1. WSeS (P-6m2): PBE+D3(BJ) calculated E<sub>g</sub> (direct) 1.527 eV [observed: WSeS (alloy, P63/mmc): optical gap = 1.77 eV (1 layer, micro-photoluminescence peak)]
2. CaO<sub>6</sub>Ru<sub>2</sub>Sr (Amm2), +0.8% uniaxial strain parallel to [001]: PBEsol (remark: doubtful: the k-mesh, or the interpolation on it, may be too coarse) electronic DOS in a window of about ±0.2 eV centered on the Fermi energy 0.688 states/eV per atom, near-E<sub>F</sub> spin polarization 0.82 %, max. atomic spin moment m<sub>s</sub> 0.097 μB
3. CNTi<sub>2</sub> (P4/mmm), +1.6% uniaxial strain parallel to [100]: PET-MAD-S 1.6 (machine-learned potential) cell volume per atom 10.0 Å^3/atom
4. GeO<sub>8</sub>Si<sub>2</sub>Sn (C2), -1% uniaxial strain parallel to [100]: SevenNet-l3i5 (machine-learned potential) strain energy E<sub>s</sub> 0.160 meV per atom, stress along the uniaxial loading direction (positive for tension) -0.306 GPa
5. InGa2AlP4 (P-4m2): GW (G₀W₀@PBEsol) calculated E<sub>g</sub> 1.95 eV
6. InSb (indium antimonide) (Pmmn): CHGNet 0.3.0 (machine-learned potential) (remark: doubtful: the cell is unstable against strain in DFT) bulk modulus K 32 GPa [observed: InSb (zincblende, F-43m): bulk modulus = 47 GPa]
7. NiSe<sub>2</sub>Zn (R-3m), (0001) biaxial strain, ε = -0.8%: PBE out-of-plane strain ε<sub>⊥</sub> for the (0001) orientation 0.813 %
8. CoNbSn half-Heusler, (001) biaxial strain, ε = +1.5%: PBEsol cell volume per atom 17.4 Å^3/atom [observed: unstrained CoNbSn (F-43m): volume = 17.53 Å³/atom (diffraction)]